Calculated properties

| Formula | Symmetry | Case | measured | Functional | Average volume per atom [Å3/atom] |
|---|---|---|---|---|---|
| NbPo2 | C2/m | - | - | r2SCAN+rVV10 | 29.0 |
| TlAgMg3Te5 | P1 | - | - | r2SCAN+rVV10 | 33.9 |
| Na2CdF4 | Fd-3m | - | - | r2SCAN+rVV10 | 14.3 |
| Na9Ir8O24 | R-3 | - | - | r²SCAN | 12.4 |
| Ba2Sr2NiCu4Ga | P21/m | - | - | r²SCAN | 27.4 |
| Cd3Sn2TeI4Br4 | P-3m1 | - | - | r2SCAN+rVV10 | 33.1 |
| LuYO3 | P63/mmc | - | - | r²SCAN | 14.6 |
| Cs4Fe5Ge7O24 | P-1 | - | - | r2SCAN+U | 17.9 |
| KBaSnTaO6 | F-43m | - | - | HSE06 | 13.3 |
| MgZn7O8 | P3m1 | - | - | HSE06 | 11.9 |
| SrZr4CN4 | R-3m | - | - | r²SCAN | 13.2 |
| Hf3TiO6 | Cmm2 | - | - | r²SCAN | 10.6 |
| Ti6SiS14 | R-3 | - | - | HSE06+D3 | 19.7 |
| karrooite (MgTi2O5) | Cmcm | - | volume = 11.37 Å³/atom (diffraction) | r2SCANh | 11.2 |
| EuCo5 | P6/mmm | - | - | r²SCAN | 14.2 |
| Ca3MnN3 | C2/m | - | - | r²SCAN | 18.4 |
| Mg2RhB6 | Pbam | - | - | r²SCAN | 9.3 |
| V3(BO3)2 | P-31c | - | - | HSE06 | 9.7 |
| ErRh2Si3 | P6/mmm | - | - | GGA-PBEsol | 15.4 |
| Ra(NO3)2 | R-3m | spin-restricted | - | r2SCAN+rVV10 | 14.7 |
| Th3HfO8 | Pm-3m | - | - | r2SCAN+rVV10 | 13.6 |
| BaMn6Fe2Ga2As2 | I4/mmm | - | - | r²SCAN | 16.9 |
| Na3HI2 | Pnma | - | - | r2SCAN+rVV10 | 26.8 |
| V3O4 | I41md | - | - | r2SCAN+U | 10.8 |
| TlI3 | Cmcm | - | - | r2SCAN+rVV10 | 42.5 |
| Hf3TiWC4 | Cm | - | - | r²SCAN | 12.7 |
| RaB6 | Pm-3m | - | - | r2SCAN+rVV10 | 11.5 |
| LiCu3TiTe4 | P-43m | - | - | r²SCAN | 25.1 |
| Mg11Hg4PdTe16 | I-42m | - | - | HSEsol | 32.7 |
| BaBeO2 | R-3c | - | - | r²SCAN | 15.3 |
| Y6Si3N10 | R-3c | - | - | r²SCAN | 15.1 |
| LuY2PtC | Cmcm | - | - | r²SCAN | 21.1 |